formula & space group & system & theory & remark & volume [Å³/atom] & observed \\
\hline
CSi$_5$ & P$\bar{3}$m1, trigonal & - & DFT-PBEsol & - & 17.7 & - \\
calcium iridium arsenide (Ca$_2$Ir$_3$As$_4$) & P4mm, tetragonal & +0.75% [001] uniaxial strain & DFT-r2SCAN & - & 19.2 & - \\
MnS & P63/mmc & - & DFT-r2SCAN & not the ground state; doubtful & 18.0 & MnS (F-43m): volume = 21.95 Å³/atom (diffraction) \\
F$_6$NNbO$_2$ & C2/m, monoclinic & external pressure of 1 GPa & rev-vdW-DF2 & - & 13.0 & - \\
strontium calcium selenide (SrCa$_5$Se$_6$) & C2/m, monoclinic & - & DFT-HSE06 & - & 27.0 & - \\
potassium sodium bismuth arsenide (K$_6$Na$_6$BiAs$_3$) & Cm, monoclinic & - & DFT-PBEsol & - & 31.7 & - \\
Sr$_2$Pd$_2$Ag intermetallic & C2/c, monoclinic & - & HSE12 & - & 25.0 & - \\
As$_4$Ga$_3$In$_3$P$_2$ & P3m1, trigonal & +1.6% equibiaxial strain in (11$\bar{2}$0) & PET-OMAD-S (machine-learned potential) & - & 25.1 & - \\